Measurements on ZrTiO4 (alloy, Pbcn) find a band gap of 3.65 eV (diffuse reflectance at room temperature).
Task: estimate the DFT-PBEsol result for ZrTiO4 (P21).
Answer: calculated electronic band gap 2.60 eV

Task: estimate the PET-MAD-S 1.6 (machine-learned potential) result for Ta2O5 (Pmm2) (+1.5% uniaxial deformation along [010]).
Answer: total energy per atom referenced to zero strain 1.817 meV per atom and tension-positive uniaxial stress 2.971 GPa

Task: estimate the r²SCAN+rVV10 result for ReSTe (P-6m2) (P = 8 GPa).
Answer: calculated electronic band gap 0.00 eV

Task: estimate the vdW-DF-C09 result for InNb2AsS4 (P-3m1) (remark: doubtful).
Answer: density of states N(E) averaged over approximately EF ± 0.2 eV 0.378 states/eV per atom

Q: What does DFT-PBE give for GaAl (R-3m) (-3% isotropic strain within the (10-10) plane)?
A: The density of states N(E) averaged over approximately EF ± 0.2 eV is 0.384 states/eV per atom and the average in-plane stress (σxx + σyy)/2 (tensile > 0) is -1.490 GPa.

Q: What does DFT-PBE give for Cd3ZnS3Se (R3m)?
A: The softest optical mode frequency at q = 0 (negative if unstable) is 52.12 1/cm.

Task: estimate the DFT (r2SCAN) result for Zr3AlC2 (P63/mmc) (cell parameters taken from Ti3AlC2).
Answer: average nearest-neighbour interatomic distance 2.259 Å and average distance from the Zr site to its first coordination shell 2.188 Å

Q: What does MACE-MPA-0 (machine-learned potential) give for tetragonal perovskite SrRuO3 (I4/mcm) (-0.5% isotropic strain within the (001) plane)?
A: The total energy per atom referenced to zero strain is 0.334 meV per atom and the average in-plane stress (σxx + σyy)/2 (tensile > 0) is -0.863 GPa.

Task: estimate the hybrid DFT (HSE06) result for Ba3SrZr2Sn2O12 (I4mm).
Answer: calculated electronic band gap 4.11 eV

Task: estimate the GW (G₀W₀@PBE) result for Al2PAs (R3m) ((11-20) biaxial strain, ε∥ = -3.6%, ε⊥ = 0).
Answer: calculated smallest direct gap 2.725 eV

Task: estimate the DFT-PBEsol result for La2PtZnGe2 (P-6m2).
Answer: average volume per atom 22.6 Å³ per atom

Task: estimate the SevenNet-0 (machine-learned potential) result for CoPt2NiSi4 (Pm).
Answer: softest optical mode frequency at q = 0 (negative if unstable) 62.46 1/cm

Q: What does r²SCANh give for MgZn2SSe2 (P-3m1)?
A: The calculated smallest direct gap is 1.815 eV.

Q: What does rigid-ion Morse (force field) give for Mg3ZnO4 (R-3m)?
A: The elastic stiffness coefficient c44 is 100.4 GPa.

Task: estimate the SevenNet-l3i5 (machine-learned potential) result for Ba2ScTaO6 (P4/mmm) (+0.5% uniaxial deformation along [100]).
Answer: total energy per atom referenced to zero strain 0.277 meV per atom and tension-positive uniaxial stress 1.215 GPa

Q: What does DFT-PBEsol give for Zn4ZrP2As2 (P4/mmm)?
A: The B0 is 85 GPa.